Volume: theory against experiment

Ta7Te24I10 (P-1). Calculations give 33.81 Å³/atom with r2SCAN+rVV10. Experiment gives 32.85 Å³/atom (296 K, diffraction).

Rb3TlCl6 (P21/c). Calculations give 30.63 Å³/atom with r2SCAN+rVV10. Measurements give 31.35 Å³/atom (diffraction).

buergerite tourmaline NaFe3Al6Si6O21(BO3)3F. Calculations give 10.48 Å³/atom with r2SCAN+U. In the lab it is 10.45 Å³/atom (diffraction).

cassiterite (SnO2). Calculations give 11.89 Å³/atom with LDA, 12.09 Å³/atom with r2SCAN and 12.21 Å³/atom with PBEsol. Experiment gives 11.91 Å³/atom (diffraction).

CeRu2Al10 (Cmcm). Calculations give 16.29 Å³/atom with r2SCAN. Measurements give 16.59 Å³/atom (293 K, diffraction).

C4H5LiO2 (C2/c). Calculations give 9.1 Å³/atom with r2SCAN+rVV10. Experiment gives 9.87 Å³/atom (294 K, diffraction).

siderite (FeCO3) (R-3c). Calculations give 9.928 Å³/atom with PBE, 9.65 Å³/atom with r2SCAN and 9.81 Å³/atom with PBE0. In the lab it is 9.76 Å³/atom (diffraction).

C24H10F24N10Rh2 (P-1). Calculations give 12.04 Å³/atom with rVV10 and 12.41 Å³/atom with SevenNet-l3i5+D3(BJ) (machine-learned potential). In the lab it is 12.58 Å³/atom (100 K, diffraction).